First-principles data

Compound & Space group & System & Method & Remark & Result & measured \\
\hline
BiSbSe3 & - & Mg substituting for Bi in a sheet, 1 in 4 & PBEsol & doubtful & work function φ 5.44 eV & - \\
HfMoAs$_{2}$ & Imm2, #44 & substitutional Sb impurity at the As site ($\mathrm{Sb_{As}}$) (next to 2 Hf and 4 Mo), 1 of 18 replaced & PBEsol & - & unit-cell parameter a 3.352 Å; lattice constant b 3.558 Å; c-axis lattice parameter 11.74 Å; avg. dopant–NN distance (6 neighbors) 2.726 Å; lattice volume change on a per-atom basis 1.115 % & - \\
GeSi$_{2}$N$_{4}$ & P2$_{1}$/m, #11 & (010)-oriented surface, film 5.9 angstroms in thickness & PBE+D3(BJ) & - & conduction band minimum below the vacuum level 4.48 eV & - \\
HfTiO4 & Pc & (010) surface, 9.9 Å film & PBEsol & - & E$_{vac}$ − E$_{VBM}$ 7.30 eV & - \\
α-GeSe & - & - & HSE06@PBE & - & theoretical E$_{gap}$ 1.14 eV & band gap 1.2 eV (optical) \\
Ge3Si3N8 & Pm & neutral N vacancy (site 5 of 8), 28-atom cell, from the pure elements & PBE+D3(BJ) & doubtful: it includes the strain energy of another functional's geometry & formation enthalpy 5.35 eV & - \\
LiBeAs & P4/nmm, #129 & (100)-oriented surface, film 14.9 angstroms in thickness & PBEsol & - & conduction band minimum below the vacuum level 2.99 eV & - \\
Cd2SeTe & P3m1 & (11-20) surface, 4.5 Å film & PBE0@PBE & - & theoretical direct band gap 3.594 eV & - \\